DFT results

monoclinic SnGeGaSb₃Se₈ [Pm] / PBE+D3(BJ) / atomic volume 24 Å3/atom
GaSb [Cmcm] / PBE+D3(BJ) / atomic volume 23 Å3/atom
CrSi [P213] / MACE-MPA-0 (machine-learned potential) / atomic volume 13 Å3/atom; vs lab value: volume = 12.33 Å³/atom (diffraction)
tetragonal Ca₃Hf₃Ge₂C₂ [P-4m2] / GGA-PBEsol / atomic volume 19 Å3/atom
2H-CuScO2 [P63/mmc], -3% biaxial strain in the (0001) plane / GGA-PBE / atomic volume 13 Å3/atom; vs lab value: unstrained CuScO2 (P63/mmc): volume = 12.78 Å³/atom (11 K, diffraction)
SrCaSn2O6 [Fm-3m], at 5 GPa / GGA-PBEsol / atomic volume 13 Å3/atom
cubic Pb [Fd-3m], pressurized to 1.5 GPa / PET-OMAD-S (machine-learned potential) / atomic volume 39 Å3/atom; vs lab value: Pb (Fm-3m) at ambient pressure: volume = 30.33 Å³/atom (diffraction)
monoclinic CaHfNi₄Si₄ [C2/m], under uniaxial strain of +2% in the [100] direction / PET-OMat-S (machine-learned potential) / atomic volume 14 Å3/atom
trigonal Mg₃As₂, +2% equibiaxial strain in (10-10) / PBE+D3(BJ) / atomic volume 22 Å3/atom; vs lab value: unstrained Mg3As2 (Pn-3m): volume = 22.70 Å³/atom (diffraction)
trigonal ordered Ga₀.₅Al₀.₅P [P3m1], under uniaxial strain of +1.5% in the [11-20] direction / PET-OMat-S (machine-learned potential) / atomic volume 21 Å3/atom
hexagonal ordered Hf₀.₅Zr₀.₅Ni₃ [P-6m2], -1.5% equibiaxial strain in (10-10) / MS2 / atomic volume 12 Å3/atom
trigonal K₃ClI₂ [P-3m1], -2.4% equibiaxial strain in (11-20) / r²SCAN / atomic volume 39 Å3/atom
rhombohedral PbSn [R-3m] / MACE-MPA-0 (machine-learned potential) / atomic volume 30 Å3/atom
BiSbS3 [C2], +1.2% biaxial strain in the (100) plane / PBE+D3(BJ) (remark: doubtful: it relaxed to a cell whose proportions differ from the given one's by over 8%) / atomic volume 25 Å3/atom
monoclinic ordered Zr₂AlSb₀.₅P₀.₅ [Pm], +3% equibiaxial strain in (001) / MACE-MPA-0 (machine-learned potential) / atomic volume 20 Å3/atom
trigonal HfSiC₂ [P3m1], under uniaxial strain of +2% in the [0001] direction / GGA-PBEsol / atomic volume 13 Å3/atom